Calculated properties

A two-dimensional (2D) nanosheet of WMoS2Se2 in Cm (5 monolayers) was studied in LDA, where its electron affinity equals 4.37 eV.
Within PBE, a (11-20)-oriented surface of Ga3Al2P5 in R3m (5.8 Å slab) is found to have an electron affinity of 5.01 eV.
A (110)-oriented surface of NbNO in I41md (9.7 Å slab) was studied in HSE06@PBE, where its electron affinity equals 3.98 eV.
The (100) surface of rutile SnO2 in P42/mnm (9.5 Å film) was studied in LDA, where its electron affinity equals 7.03 eV. Experiment gives SnO2 (P42/mnm) an electron affinity of 4.8 eV.
Within LDA, a (11-20)-oriented surface of MgZnO2 in R-3m (7.6 Å slab) is found to have an electron affinity of 4.36 eV.
Within LDA, a (11-20)-oriented surface of Ga2Al3As5 in Cm (4.0 Å slab) is found to have an electron affinity of 3.72 eV.
A (11-20)-oriented surface of Li3As in P6/mmm (4.5 Å slab) was studied in PBEsol, where its electron affinity equals 2.35 eV.
A (110)-oriented surface of rock-salt NaCl in Fm-3m (7.9 Å slab) was studied in PBEsol, where its electron affinity equals 1.94 eV. Experimentally, NaCl (Fm-3m) has an electron affinity of 0.5 eV (single crystal, from Ag vacuum threshold minus Ag contact barrier, internal photoemission threshold).
Within r2SCAN, a (100)-oriented surface of MnSeO3 in Pnma (9.0 Å slab) (remark: not the ground state) is found to have an electron affinity of 3.85 eV.
The (110) surface of β-Zn2V2O7 in C2/m (10.1 Å film) was studied in LDA+U, where its electron affinity equals 5.17 eV.
Within PBEsol, a (001)-oriented surface of wolframite-type ScTaO4 in P2/c (10.1 Å slab) is found to have an electron affinity of 3.25 eV.
Within HSE03, a sheet of CrCl3 in C2/m (1 layer) is found to have an electron affinity of 4.55 eV.
Within PBE, the (11-20) surface of Hg2Zn2Se2TeS in R3m (8.6 Å film) is found to have an electron affinity of 4.46 eV.
Within revPBE+D3, a (110)-oriented surface of rock-salt BaS (20.2 Å slab) is found to have an electron affinity of 1.21 eV. Experimentally, BaS (cubic, Fm-3m) has an electron affinity of 0.84 eV (800 K).
Within PBE, the (11-20) surface of BaAgAs in P63/mmc (9.0 Å film) is found to have an electron affinity of 2.91 eV.
A (110)-oriented surface of HfZrO4 in I41/a (7.1 Å slab) was studied in HSE06@PBE, where its electron affinity equals 1.43 eV.
A (100)-oriented surface of Ge5Si in Imm2 (6.1 Å layer with hydrogen surface passivation) was studied in LDA, where its electron affinity equals 2.81 eV.
Within RPBE, the (11-20) surface of Zn2SSe in R3m (3.9 Å film) is found to have an electron affinity of 3.06 eV.
A two-dimensional (2D) nanosheet of ZrSnS4 in P2/m (2 monolayers) was studied in LDA, where its electron affinity equals 6.65 eV.
Within r2SCAN+D4, a (010)-oriented surface of CsNC in Amm2 (14.4 Å slab) is found to have an electron affinity of 1.21 eV.
A sheet of SnSSe in P3m1 (3 layers) was studied in PBE0@PBE (remark: doubtful), where its electron affinity equals 4.72 eV.
A (11-20)-oriented surface of CuPt-ordered In2AsSb (4.5 Å slab) was studied in RPBE, where its electron affinity equals 3.44 eV.
Within HSE06@PBE, a (001)-oriented surface of cotunnite-type BaI2 (21.7 Å slab) is found to have an electron affinity of 1.99 eV.
The (111) surface of Li2O in Fm-3m (15.9 Å film) was studied in LDA, where its electron affinity equals 1.01 eV.
Within RPBE, a (11-20)-oriented surface of CuTaO3 in R-3c (5.2 Å slab) is found to have an electron affinity of 3.30 eV.
Within PBEsol, a (10-10)-oriented surface of lonsdaleite-type Sn (8.0 Å layer with hydrogen surface passivation) is found to have an electron affinity of 3.89 eV.
A (11-20)-oriented surface of CdZnO2 in P3m1 (10.1 Å slab) was studied in r2SCAN, where its electron affinity equals 4.82 eV.
A (110)-oriented surface of cubic LiI (4.3 Å slab) was studied in PBEsol+D3(BJ), where its electron affinity equals 2.14 eV. In the lab, LiI (Fm-3m) shows an electron affinity of 1.4 eV.
Within r2SCAN+D3(BJ), a two-dimensional (2D) nanosheet of InGaSSe in P3m1 (2 monolayers) (remark: doubtful) is found to have an electron affinity of 4.88 eV.
A (010)-oriented surface of RbK5Cl6 in C2/m (6.7 Å slab) was studied in PBEsol, where its electron affinity equals 1.54 eV.
A (11-20)-oriented surface of CaCd2As2 in P-3m1 (6.6 Å slab) was studied in PBEsol, where its electron affinity equals 4.18 eV.
Within LDA, a two-dimensional (2D) nanosheet of WS2 in P63/mmc (1L) is found to have an electron affinity of 4.04 eV. As measured, WS2 (R3m) has an electron affinity of 3.62 eV (film, 1 layer, inverse photoemission with UPS).